DFT results

compound & symmetry & case & experimental value & theory & result \\
\hline
ordered AuBr0.5Cl0.5 & C2/m & - & - & hybrid DFT (HSE06) & calculated smallest valence-to-conduction band separation at the same k-point 2.74 eV \\
Ac2NiMnO6 & R-3 & - & - & r2SCAN+U fit to orders & width of the magnon spectrum from mapping the energies of magnetic orders onto a spin model 238 meV; Curie–Weiss temperature ΘCW from exchange parameters fitted to magnetic orderings 461 K; spin wave stiffness coefficient from exchange constants fitted to spin configurations 191 meV Å² \\
beta-HfNCl & - & - & smallest direct gap = 4.0 eV (powder, optical spectroscopy) & hybrid DFT (HSE06) & calculated smallest valence-to-conduction band separation at the same k-point 3.64 eV \\
SmNi2Ge2 & P4/nmm & - & - & DFT (PBE) & ΔHf -0.7 eV/atom \\
CaMgP2Se6 & R3 & - & - & HSE06+D3 & average volume per atom 24 Å^3/atom \\
ZnHfN2 & Pna21 & - & - & hybrid DFT (HSE06) & calculated smallest valence-to-conduction band separation at the same k-point 4.30 eV \\
BiO2 & C2/c & - & optical gap = 2.0 eV (at an unstated temperature) & DFT (r2SCAN) & calculated smallest valence-to-conduction band separation at the same k-point 1.74 eV \\
YCo2 & P6/mmm & spin-restricted & - & DFT (r2SCAN) & ρ_calc 6.83 g/cc; cohesive energy 4.41 eV/atom; electronic density of states at the Fermi level N(EF) 2.423 per eV per atom \\